Simulation summary

Ca1 Ge1 O8 P2 (C2/m, No. 12) by SCAN+rVV10 → cell volume per atom 11.3 Å^3/atom [expt.: Ca1 Ge1 O8 P2 (C2/c): volume = 11.48 Å³/atom (293 K, diffraction)]
Ag1 Cu1 Ge1 Te4 Zn1 (I-4, No. 82) by PET-MAD-S 1.6 (machine-learned potential) → Voigt–Reuss–Hill shear modulus 18.71 GPa, modulus of elasticity (Hill average) 49.68 GPa, c11 62.53 GPa, c12 39.81 GPa, c13 40.70 GPa, c33 63.88 GPa
Al2 B1 Cu6 (Fm-3m, No. 225) by PBEsol (remark: without LO-TO splitting) → ω_max(Γ) 643 cm^-1
Ag1 Au1 In2 (Amm2, No. 38) by PBEsol → polycrystalline longitudinal sound velocity 3.182 km s⁻¹, isotropic aggregate V_S 1.438 km s⁻¹, Debye temperature from elastic constants 176.6 K
FeMn4 (I4/m) by TM (remark: not the ground state; doubtful) → cell volume per atom 10.4 Å^3/atom
BaSrAl2Ga2O8 (P-3) by MACE-MPA-0 (machine-learned potential) → cell volume per atom 14.6 Å^3/atom
Br1 I2 La1 (P2_1/m, No. 11) by r2SCAN (remark: without LO-TO splitting) → ω_max(Γ) 135 cm^-1
Br1 Ca1 N1 Sr1 (P-3m1, No. 164) by PBEsol → CBM effective mass 0.74 mₑ
C2 Ti1 W2 (Immm, No. 71) by r2SCAN → cell volume per atom 11.7 Å^3/atom
Mo1 Nb2 P6 V2 W1 (R3, No. 146) by HSE06 → D(E) averaged from about 0.4 eV below to about 0.4 eV above E_F 0.369 states/eV per atom, maximum zone-centre phonon frequency ω_max of the modelled cell 455.4 cm^-1
B4 V1 Zr2 (Immm, No. 71), +2.4% biaxial strain in (001), no Poisson relaxation by r2SCAN+rVV10 → D(E) averaged from about 0.2 eV below to about 0.2 eV above E_F 0.473 states/eV per atom, strain-induced change in total energy 18.68 meV per atom, average of the two in-plane principal stresses (tension taken as positive) 10.89 GPa
S4 Se2 Sn3 (C2/m, No. 12), uniaxial [010] strain of -3% by HSE12 → computed E_gap 1.54 eV
Mg1 Se1 Sn1 Te1 (P6_3mc, No. 186) by RS-DDH → computed lowest direct band-gap energy E_dir 1.764 eV
In2TlAl2Sb5 (Imm2), at 1.5 GPa by r2SCAN0 → computed E_gap 1.42 eV
Ca1 O6 Si1 Te1 (P-6c2, No. 188) by r2SCAN (remark: without LO-TO splitting) → ω_max(Γ) 827 cm^-1
Hg1 Mg1 S3 Zn1 (P3m1, No. 156) by GLLB-SC → CBM effective mass 0.18 mₑ
Hf2 N4 Ta1 Zr1 (Pmm2, No. 25) by HISS → computed E_gap 0.00 eV
Be2 Nb1 (P6/mmm, No. 191) by LDA (remark: without LO-TO splitting) → ω_max(Γ) 723 cm^-1
B2NP (P-4m2), -3% biaxial strain in the (110) plane by mBEEF → strain-induced change in total energy 30.20 meV per atom, average of the two in-plane principal stresses (tension taken as positive) -19.22 GPa
In1 N3 Sc2 (Immm, No. 71), P = 10 GPa by BEEF-vdW (remark: without LO-TO splitting) → ω_max(Γ) 571 cm^-1
Hg3 S2 Se1 (P6_3mc, No. 186) by r2SCAN → cell volume per atom 27.2 Å^3/atom
TaNi2Si2 (Fmmm) by r2SCAN → cell volume per atom 12.7 Å^3/atom
Ba1 Cu2 P4 (Fddd, No. 70) by HSEsol → computed E_gap 0.62 eV
Ag1 Cs1 Mg1 S2 (Cmme, No. 67), +3% biaxial strain in (010), no Poisson relaxation by r2SCAN (remark: without LO-TO splitting) → ω_max(Γ) 370 cm^-1
marcasite-type RuN2, P = 9 GPa by PET-OMAD-S (machine-learned potential) → frequency of the lowest Γ-point optical mode (negative values denote imaginary frequencies) 182.2 cm^-1
Na3 P1 S1 Se3 (R3m, No. 160) by PBEsol → cell volume per atom 23.1 Å^3/atom
Ir1 Ru1 Sc3 Tl1 (I4/mmm, No. 139) by r2SCAN → calculated density 9.410 g/cm3, average nearest-neighbor distance 2.821 angstrom, unit cell dimension a 4.588 angstrom, c 21.21 angstrom, average distance from Ru to its 8 nearest neighbors 2.782 angstrom, average distance from Ir to its 8 nearest neighbors 2.782 angstrom
Al3 Mg2 Ni1 (P6_3/mmc, No. 194) by PBEsol → incompressibility 86 GPa
Al1 As1 In4 P4 (I-4m2, No. 119) by r2SCAN → unit cell dimension a 4.138 angstrom, c 29.32 angstrom, calculated density 4.531 g/cm3, average nearest-neighbor distance 2.517 angstrom
Ge1 Zr1 (Cmcm, No. 63), with the lattice vectors of ZrSi by PBEsol → D(E) averaged from about 0.2 eV below to about 0.2 eV above E_F 0.282 states/eV per atom, mean Fermi speed 4.692 10⁵ m/s
S3 Se5 W4 (P3m1, No. 156), +2.4% biaxial strain in (0001), no Poisson relaxation by GFN1-xTB (tight binding) (remark: doubtful: it relaxed to a cell whose proportions differ from the given one's by over 8%) → frequency of the lowest Γ-point optical mode (negative values denote imaginary frequencies) 14.18 cm^-1
Hf2N2Se (Immm) by r2SCAN → cell volume per atom 17.3 Å^3/atom